Simulation summary

r²SCAN predicts that TiZr2HfN4 in Pmmm has a mean atomic volume of 11 Å³/atom.

r²SCAN predicts that Fe2TeSeS2 in Pm (ε_biax = +2% in the (100) plane) has a mean atomic volume of 17 Å³/atom.

r²SCAN gives SnSiO4 in F-43m a mean atomic volume of 22 Å³/atom.

rigid-ion Morse (force field) gives polar orthorhombic ZrO2 (ε_biax = +1.5% in the (010) plane) a mean atomic volume of 12 Å³/atom. Experimentally, unstrained ZrO2 (Pca21) has a volume of 11.28 Å³/atom (diffraction).